PBEsol predicts that Sn2GeSiO8 (Cmmm) has a static dielectric constant of 13.3.
PBE gives titanium dioxide(B) (#12) (+3.6% uniaxial strain along [001]) a longest distance from Ti to its first shell of neighbours of 2.232 Å and a mean transverse strain of -1.042 %.
PBEsol gives lithium zinc phosphate (#82) (+2% uniaxial strain along [001]) a mean transverse strain of -0.876 %.
r2SCAN+D3(BJ) gives Cs4CdAsP (#160) an electron effective mass of 0.30 electron masses.
PBE+D3(BJ) gives MoSSe (#164) a volume of 18.5 Å³ per atom.
PBEsol gives BaCaZr2O6 (P4/mmm) (on the lattice of BaSrZr2O6) a shear modulus (Hill average) of 76.56 GPa, a Young's modulus (Hill average) of 197.3 GPa, an elastic constant C11 of 317.1 GPa, an elastic constant C12 of 78.77 GPa and an elastic constant C13 of 72.15 GPa.
PBE predicts that Ga (I-43d) has a density of states within about 0.2 eV of the Fermi level of 0.407 states/eV per atom.
PBE predicts that Li2Ag3F6 (#12) has a density of 5.285 g/cm³, a mean distance to the nearest neighbour of 2.012 Å, a lattice constant a of 5.578 Å, a lattice constant b of 5.413 Å, a lattice constant c of 9.565 Å and a β of the conventional cell of 100.7 °.
PBE+D3(BJ) predicts that lanthanum lutetium oxide (#156) (+1.6% uniaxial strain along [0001], other dimensions held) has an energy relative to the unstrained cell of 1.785 meV/atom and a uniaxial stress, positive in tension of 2.305 GPa.
MACE-MPA-0 (machine-learned potential) gives TaNb3Co8 (P-4m2) an elastic constant C44 of 79.66 GPa, a Poisson's ratio (Hill average) of 0.359, a longitudinal speed of sound in a polycrystal of 5.751 km/s, a transverse speed of sound in a polycrystal of 2.695 km/s and an elastic Debye temperature of 386.5 K.
PET-OMat-S+D3(BJ) (machine-learned potential) predicts that GeSSe (#156) has a volume of 21.3 Å³ per atom.
PBEsol+D3 gives orthorhombic silicon diselenide (-0.75% biaxial strain in the (001) plane) (remark: doubtful: it relaxed to a cell whose proportions differ from the given one's by over 8%) a lowest optical phonon at the zone centre (negative if imaginary) of 69.35 cm⁻¹.
RPBE predicts that CuNbO3 (#167) (remark: doubtful) has a hole mass (harmonic mean over directions) of 2.353 m_e.
r2SCAN predicts that Sr2HfZrO6 (#14) (+1.6% biaxial strain in the (001) plane) (remark: doubtful) has a hole mass (harmonic mean over directions) of 5.999 m_e.
PBEsol predicts that HfZr2GeO8 (Amm2) (at 6 GPa) has a calculated smallest direct gap of 2.734 eV.
PBE gives karrooite (magnesium dititanate) (#63) (+2% biaxial strain in the (001) plane) a lattice constant a of 3.830 Å, a lattice constant b of 10.01 Å, a lattice constant c of 9.971 Å, a density of 3.476 g/cm³, a mean distance to the nearest neighbour of 1.922 Å and a shortest distance from Ti to its first shell of neighbours of 1.834 Å. Measurements on MgTi2O5 (Cmcm) find a = 3.745, b = 9.728, c = 9.99 Å (diffraction, on the paper's own axes). Measurements on unstrained MgTi2O5 (Cmcm) find a density of 3.58 g/cm³.